Simulation summary

Q: What does r2SCAN give for LaSc3 (space group Fm-3m, No. 225) (remark: without LO-TO splitting)?
A: The highest Γ-point phonon frequency is 187 cm-1.

Task: estimate the r²SCAN+D3(BJ) result for cubic SrTiO3 (space group Pm-3m) (remark: without LO-TO splitting).
Answer: highest Γ-point phonon frequency 543 cm-1
Measurements on it find a highest zone-centre phonon of 544 cm⁻¹ (cubic perovskite, single crystal, 300 K, infrared ellipsometry).

Task: estimate the SevenNet-l3i5+D3(BJ) (machine-learned potential) result for hafnium germanate (space group P-4m2, No. 115) (remark: without LO-TO splitting).
Answer: highest Γ-point phonon frequency 740 cm-1

Task: estimate the SevenNet-l3i5 (machine-learned potential) result for In2CuCo (space group P4/mmm, No. 123) (remark: not the ground state; doubtful: it relaxed to a cell whose proportions differ from the given one's by over 8%; without LO-TO splitting).
Answer: highest Γ-point phonon frequency 163 cm-1